DFT results

r²SCAN+D4 run on Zn3In2S6 (P3m1, trigonal), +3.6% biaxial strain in the (0001) plane finished: atomic volume = 22.1 A^3/atom [expt.: unstrained Zn3In2S6 (P3m1): volume = 22.29 Å³/atom (diffraction)]
PBE0@PBE run on ordered Sn0.5Si0.5O2 (F-43m, cubic) finished: calculated E_gap = 5.66 eV
LDA run on Sb2Te3 (Immm, orthorhombic) finished: average DOS within approximately ±0.2 eV of the Fermi level = 0.616 states/eV per atom
revTPSS run on LiScSTe (Pmm2, orthorhombic), -1% biaxial strain in the (001) plane finished: atomic volume = 22.1 A^3/atom